Simulation summary

A neutral Se antisite on the Ag site in a sheet of AgSeO₃ (20-atom supercell, referenced to the pure elements) was studied in HSE06 (remark: doubtful: it includes the strain energy of another functional's geometry), where its formation enthalpy equals -3.13 eV.

Sn substituting for Al in YPd5Al2 in Fmmm (1 in 8) was studied in r2SCAN, where its DOS near E$_{F}$ (about ±0.4 eV) equals 0.250 states/eV per atom.

an Au$_{4}$Al(110) slab in I4/m (10.2 Å film) was studied in PBEsol, where its surface energy equals 0.97 J m-2.

SrHgAs$_{2}$O$_{7}$ in P$\bar{1}$ was studied in r2SCAN, where its lattice constant a equals 5.822 Å, its unit cell dimension b equals 7.292 Å and its unit-cell parameter c equals 7.544 Å. Experimentally, it has a = 5.805, b = 7.248, c = 7.524 Å (single crystal, single-crystal X-ray diffraction, on the paper's own axes).

Within HSE06, a CrAl(110) slab in P4/nmm (12.6 Å film) is found to have a DOS near E$_{F}$ (about ±0.2 eV) of 0.381 states/eV per atom.

A neutral Ar interstitial in Nb6Mn3O11 in P-3m1 (40-atom cell) was studied in GW (G₀W₀@r2SCAN) (remark: not the ground state), where its theoretical largest energy gap near the Fermi level equals 0.940 eV and its theoretical ε(lowest unoccupied) − ε(highest occupied) equals 0.940 eV.

Within optB88-vdW, the (010) surface of SrCuBiSe3 in P21/m (8.2 Å film) is found to have a conduction band minimum below the vacuum level of 3.62 eV.

Within optB86b-vdW, BaAg$_{10}$Zn$_{2}$ in P$\bar{1}$ is found to have a DOS near E$_{F}$ (about ±0.4 eV) of 0.333 states/eV per atom.

an ordered Cd$_{0.4}$Hg$_{0.6}$S$_{0.6}$Se$_{0.4}$(010) slab in Imm2 (4.2 Å film) was studied in HSE06, where its mean nearest-neighbour distance equals 2.492 Å, its separation of the film's two opposite outermost atomic planes equals 3.050 Å and its shortest nearest-neighbor distance equals 2.461 Å.

An Ag-on-Ni substitution (AgNi) in NiAl$_{2}$O$_{4}$ (nickel(II) aluminate) in I4$_{1}$/amd (1 in 4) was studied in PBEsol+DMFT, where its largest paramagnetic-state d-shell local moment at long times equals 1.937 Bohr magnetons and its largest instantaneous d-shell magnetic moment equals 1.956 Bohr magnetons.

Within PBEsol, a neutral Si interstitial (Si$_{\mathrm{i}}$) in beta-trisilicon tetranitride in P6$_{3}$/m (28-atom cell, N-rich) is found to have a formation enthalpy of 8.87 eV.

Within HSE06, a neutral Ti vacancy (VTi) (site 3 of 3) in MgTi$_{5}$ in P$\bar{6}$m2 (24-atom cell, Ti-rich) (remark: doubtful: it includes the strain energy of another functional's geometry) is found to have a formation enthalpy of 2.19 eV.

Within HSE06, a P-on-O substitution (PO) (site 2 of 4) in BaTeO$_{4}$ (barium tellurate) in P2$_{1}$/c (1 in 32) is found to have a theoretical largest energy gap near the Fermi level of 2.469 eV, a theoretical ε(lowest unoccupied) − ε(highest occupied) of 2.469 eV, a total spin magnetic moment of the cell of 1 Bohr magnetons and a maximum atom-resolved spin moment of 0.555 Bohr magnetons.

A neutral Xe interstitial defect (Xe$_{\mathrm{i}}$) in Sr$_{2}$IrCu$_{3}$Ga$_{4}$ in P$\bar{4}$m2 (30-atom cell) was studied in N12, where its DOS near E$_{F}$ (about ±0.4 eV) equals 0.446 states/eV per atom.

PdF$_{4}$ (palladium(IV) fluoride) in Cmce was studied in LDA, where its DOS near E$_{F}$ (about ±0.2 eV) equals 0.601 states/eV per atom.

Within PBEsol+DMFT, a neutral Zn-on-vanadium antisite defect (Zn$_{\mathrm{V}}$) in VCuZn$_{6}$ in P4/mmm (32-atom cell) is found to have a largest paramagnetic-state d-shell local moment at long times of 1.989 Bohr magnetons and a largest instantaneous d-shell magnetic moment of 2.723 Bohr magnetons.

Nb$_{4}$Au in C2/m was studied in r2SCAN, where its DOS near E$_{F}$ (about ±0.2 eV) equals 0.872 states/eV per atom.

Within r2SCAN, a TiIr$_{2}$In(110) slab in P4/mmm (6.3 Å film) is found to have a surface energy of 1.98 J m-2.

A neutral Pd vacancy (site 3 of 4) in YNb2Pd9 in I4/mmm (24-atom cell, from the pure elements) was studied in r2SCAN+D3(BJ)-ATM, where its formation enthalpy equals 1.97 eV.

As4Sb4TeSe5 in P2/m was studied in LDA (remark: doubtful: it includes the strain energy of another functional's geometry), where its ΔE$_{f}$ equals -0.11 eV/atom.

Within HISS, a MnCu$_{3}$Al$_{4}$(110) slab in P4/mmm (10.3 Å film) is found to have a work function of 4.46 eV.

Ti$_{2}$AsPSe$_{8}$ in C2/m was studied in SevenNet-0 (machine-learned potential) (remark: doubtful: it includes the strain energy of another functional's geometry), where its mixing enthalpy with respect to P2/m TiAsSe$_{4}$ and P2/m TiPSe$_{4}$ equals 1.675 meV per atom.

A sheet of InSb5Se4Te5 in Cm (2 layers) was studied in rVV10 (remark: doubtful), where its conduction band minimum below the vacuum level equals 4.71 eV.

Within r2SCAN, a neutral Ni vacancy (VNi) (site 2 of 5) in MoNi$_{14}$Ge in P4/mmm (32-atom cell) is found to have a DOS near E$_{F}$ (about ±0.4 eV) of 0.956 states/eV per atom, a spin polarisation near the Fermi level of -52.96 %, a total spin magnetic moment of the cell of 11.7 Bohr magnetons and a maximum atom-resolved spin moment of 0.908 Bohr magnetons.